| Formula | Symmetry | System | Method | Remark | Result | observed |
|---|---|---|---|---|---|---|
| orthorhombic Cu8SbAs3 | Amm2 | under biaxial strain of -1% in the (010) plane | r²SCAN | - | maximum distance from Cu to its first-shell neighbors 2.770 angstrom; ε_⊥ (normal to the (010) plane) 1.046 % | - |
| orthorhombic RbPbI2Br | Pmmm | pressurized to 1.5 GPa | revTPSS | - | volume per atom 41.5 Å^3/atom | - |
| rhodochrosite (MnCO3) | - | under biaxial strain of -1.5% in the (10-10) plane | PBEsol+U | - | maximum site-projected spin moment 4.644 μB | unstrained MnCO3 (calcite, R-3c): ordered moment = 5 μB (for Mn) |
| trigonal TaNb3S4Se4 | P3m1 | under biaxial strain of +1.2% in the (0001) plane | PBE+D3(BJ) | - | volume per atom 20.3 Å^3/atom | - |
| tetragonal Ba2ZrSnO6 | P4/mmm | - | r2SCAN+rVV10 | doubtful: it includes the strain energy of another functional's geometry | ΔH_f -3.19 eV per atom | - |
| cubic Na | Im-3m | pressurized to 6 GPa | r2SCAN+D3(BJ) | - | volume per atom 25.2 Å^3/atom | Na (Im-3m) at ambient pressure: volume = 37.98 Å³/atom (78 K, diffraction) |
| monoclinic GeSi2O6 | C2 | +1% equibiaxial strain in (001), other strain components zero | HSE06 | - | calculated E_gap 6.75 eV | - |
| BaSrHfTiO6 | F-43m | - | PW91 | - | calculated E_gap 2.41 eV | - |
| SnGeSi2O8 | C2 | +1.6% uniaxial strain along [100] | LDA | - | calculated min. direct gap 3.329 eV | - |
| NiSnH3 | Cmcm | - | r2SCAN+rVV10 | - | density of states within about 0.2 eV of the Fermi energy 0.127 states/eV per atom | - |
| tetragonal LaOs2Si2 | I4/mmm | - | PET-OMat-S (machine-learned potential) | - | volume per atom 18.1 Å^3/atom | - |
| rhombohedral B2Al5As5Sb2 | R3m | - | LDA | - | ΔH_f -0.21 eV per atom | - |